DFT results

Task: estimate the HSE06 result for ZnPd2NiSc4 [R-3m, no. 166].
Answer: elastic constant C33 163.0 GPa, elastic constant C44 21.92 GPa, Poisson's ratio (Hill average) 0.372, longitudinal speed of sound in a polycrystal 4.874 km/s, transverse speed of sound in a polycrystal 2.198 km/s and elastic Debye temperature 283.2 K

Q: What does HSE06 give for Pt3V2 [Cmcm, no. 63]?
A: The volume is 14 Å³/atom.

Q: What does r2SCAN give for CoGaF6 [R-3, no. 148] (-1.5% uniaxial strain along [0001])?
A: The volume is 12 Å³/atom.

Q: What does HSE06 give for In2CuNi2 [P3m1, no. 156]?
A: The calculated band gap is 0.0 eV.

Task: estimate the HSE06 result for La4Eu4Sb3As [Amm2, no. 38] (remark: doubtful: it includes the strain energy of another functional's geometry).
Answer: energy of formation -1.0 eV/atom

Q: What does HSE06 give for Mg3Au4Al [I4/mmm]?
A: The volume is 17 Å³/atom.

Task: estimate the r2SCAN result for Ni6FeW [P4/mmm, no. 123] (at 2.5 GPa).
Answer: net moment 0.7 μB/atom

Task: estimate the PBEsol result for Fe6CoCr [I4/mmm, no. 139] (remark: doubtful).
Answer: bulk modulus 220 GPa

Q: What does PBEsol give for Pb3MgS2SeTe [I4mm, no. 107] (+1.6% uniaxial strain along [110])?
A: The volume is 27 Å³/atom.

Task: estimate the optB88-vdW result for ScRbO2 [R-3m, no. 166].
Answer: volume 15 Å³/atom
When ScRbO2 (P63/mmc) is measured, the volume is 14.63 Å³/atom (diffraction).

Task: estimate the r2SCAN result for Zn2Rh3Y3Mg [Amm2, no. 38].
Answer: energy of formation -0.7 eV/atom

Task: estimate the HSE12s result for Cu3Au-type SnPt3 (+2% uniaxial strain along [111], other dimensions held).
Answer: density of states within about 0.2 eV of the Fermi level 0.230 states/eV per atom, mean Fermi velocity 3.880 10⁵ m/s, energy relative to the unstrained cell 6.674 meV/atom and uniaxial stress, positive in tension 6.433 GPa

Task: estimate the BLYP+D3 result for GeGaSbSe [P3m1, no. 156] (remark: doubtful: it relaxed to a cell whose proportions differ from the given one's by over 8%).
Answer: volume 29 Å³/atom

Q: What does r2SCAN give for a sheet of Sn3ZrSe8?
A: The electron affinity is 5.8 eV.

Q: What does r²SCAN+SOC give for Sn2NbTaZrHf [C2, no. 5]?
A: The density of states within about 0.4 eV of the Fermi level is 0.522 states/eV per atom.

Task: estimate the PBEsol+DMFT result for Fe3Pt2Ni [C2/m] (at 6 GPa).
Answer: largest lasting moment of a d shell in the paramagnet 2.345 μB and largest instantaneous moment of a d shell 2.664 μB

Task: estimate the WC result for SnCuAgY [F-43m, no. 216].
Answer: density of states within about 0.2 eV of the Fermi level 0.321 states/eV per atom

Task: estimate the rev-vdW-DF2 result for Sn2ZrS6 [P-31m, no. 162] (P-31m order with 67% unlike pairs).
Answer: calculated band gap 0.3 eV

Q: What does EAM (force field) give for Ni4Pt4Mo [I4/mmm, no. 139]?
A: The elastic constant C44 is 77.80 GPa, the Poisson's ratio (Hill average) is 0.391, the longitudinal speed of sound in a polycrystal is 4.124 km/s, the transverse speed of sound in a polycrystal is 1.744 km/s and the elastic Debye temperature is 249.4 K.

Q: What does PBEsol give for Ag2SrTe2 [C2/c, no. 15]?
A: The volume is 30 Å³/atom.

Task: estimate the PBEsol+DMFT result for Fe2LaGe [P6_3/mmc, no. 194].
Answer: calculated band gap 0.0 eV

Task: estimate the r²SCAN+rVV10 result for PbSiC2 [Pmm2, no. 25] (at 1.5 GPa).
Answer: density of states within about 0.2 eV of the Fermi level 0.305 states/eV per atom

Q: What does EAM (force field) give for Pt3Ta [Fm-3m, no. 225]?
A: The shear modulus (Hill average) is 27.42 GPa, the Young's modulus (Hill average) is 78.60 GPa, the elastic constant C11 is 202.5 GPa, the elastic constant C12 is 194.0 GPa, the elastic constant C44 is 72.27 GPa and the Poisson's ratio (Hill average) is 0.433.

Task: estimate the HSE06 result for Na2IrF6 (sodium hexafluoroiridate(IV)) [P-31m, no. 162] (+1% biaxial strain in the (0001) plane, other dimensions held).
Answer: mean distance to the nearest neighbour 2.029 Å, shortest distance from F to its first shell of neighbours 1.941 Å and longest distance from F to its first shell of neighbours 1.941 Å